{"formula": "KHI2", "sg": "I4/mcm, No. 140", "xc": "HSE06 hybrid DFT", "V/N [Å³ per atom]": 36.1}
{"formula": "PbGe2", "sg": "C2/m, No. 12", "xc": "GGA-PBEsol", "lattice parameter along the a axis [Å]": 7.567, "b-axis lattice constant [Å]": 13.08, "cell length c [Å]": 4.055, "D_calc [g/cm³]": 6.939, "average nearest-neighbor distance [Å]": 2.567, "mean nearest-neighbour (NN) distance of lead for a coordination number of 4 [Å]": 2.883}
{"formula": "PbSn4O9", "sg": "C2, No. 5", "xc": "DD-PBE0", "theoretical minimum direct band gap [eV]": 4.816}
{"formula": "Ti4SiC2As", "sg": "P-6m2", "xc": "GGA-PBEsol", "remark": "without LO-TO splitting", "highest phonon wavenumber at q = 0 (without LO–TO splitting) [cm^-1]": 628}
{"formula": "GeSi3", "sg": "R3m, No. 160", "case": "ε_biax = -1.6% in the (0001) plane", "xc": "GFN1-xTB (tight binding)", "V/N [Å³ per atom]": 22.0}
{"formula": "HfAu5Al4", "sg": "P4/mmm, No. 123", "xc": "r2SCAN+SOC", "V/N [Å³ per atom]": 16.6}
{"formula": "Cu2HgIn2Se4S", "sg": "Cm, No. 8", "xc": "DFT-LDA", "remark": "doubtful: it includes the strain energy of another functional's geometry", "formation energy [eV/atom]": -0.39}
{"formula": "Ti2Al3", "sg": "C2/m, No. 12", "xc": "HSE06 hybrid DFT", "bulk modulus B [GPa]": 116}
{"formula": "Ta2WMoAs4", "sg": "Amm2, No. 38", "xc": "PET-OMat-S (machine-learned potential)", "remark": "without LO-TO splitting", "highest phonon wavenumber at q = 0 (without LO–TO splitting) [cm^-1]": 271}
{"formula": "LiCuGa2S4", "sg": "I-42m, No. 121", "xc": "r2SCAN meta-GGA", "V/N [Å³ per atom]": 19.0}
{"formula": "Mg3CdTe4", "sg": "P-43m, No. 215", "xc": "r2SCAN meta-GGA", "remark": "without LO-TO splitting", "highest phonon wavenumber at q = 0 (without LO–TO splitting) [cm^-1]": 269}
{"formula": "Ta2Si", "sg": "I4/mcm, No. 140", "case": "[100] axis strained uniaxially by +2.4%", "xc": "HSE06 hybrid DFT", "V/N [Å³ per atom]": 16.1}
{"formula": "In3GaSe2S2", "sg": "R3m, No. 160", "case": "external pressure of 1.5 GPa", "xc": "HSE06+D3(BJ)", "theoretical minimum direct band gap [eV]": 1.538}
{"formula": "InNbO4", "sg": "P2/c, No. 13", "xc": "HSE12s+SOC", "remark": "without LO-TO splitting", "highest phonon wavenumber at q = 0 (without LO–TO splitting) [cm^-1]": 847, "observed": "highest zone-centre phonon = 817 cm⁻¹ (powder, Raman spectroscopy)"}
{"formula": "NbMoSi2", "sg": "Imm2, No. 44", "xc": "HSE06 hybrid DFT", "theoretical band gap [eV]": 0.00}
{"formula": "BaCa3P4As4", "sg": "Cm", "xc": "HSE06 hybrid DFT", "theoretical band gap [eV]": 0.00}
{"formula": "CsInCl3", "sg": "R-3", "xc": "r2SCAN meta-GGA", "low-frequency dielectric constant": 12.9}
{"formula": "Ti2YS", "sg": "R3m, No. 160", "case": "lattice parameters set to Ti2InS values", "xc": "SevenNet-l3i5 (machine-learned potential)", "lowest optical-branch frequency at the BZ center (negative for an imaginary mode) [cm^-1]": 65.69}
{"formula": "MnCoF6", "sg": "R-3", "xc": "revPBE0", "remark": "not the ground state", "total magnetic moment per atom [Bohr magnetons per atom]": 0.75}
{"formula": "Sr2FeNbO6", "sg": "Fm-3m, No. 225", "xc": "revTPSS", "remark": "not the ground state", "maximum spin magnetic moment on a single atom [Bohr magnetons]": 4.020}
{"formula": "CrAs2", "sg": "C2/m, No. 12", "case": "[001] axis strained uniaxially by +1.5%", "xc": "OFR2", "theoretical band gap [eV]": 0.00}
{"formula": "Ga2Al2AsP2Sb", "sg": "Cmm2", "xc": "HSE06 hybrid DFT", "V/N [Å³ per atom]": 23.1}
{"formula": "Ga4AlN2As3", "sg": "R3m, No. 160", "case": "lattice parameters set to Ga4AlN2P3 values", "xc": "r2SCAN meta-GGA", "average nearest-neighbor distance [Å]": 2.098, "mean bond length between the As site and its 4 nearest neighbours [Å]": 2.315}
{"formula": "Ca2MgAl3", "sg": "R-3m, No. 166", "xc": "GGA-PBEsol", "formation energy [eV/atom]": -0.27}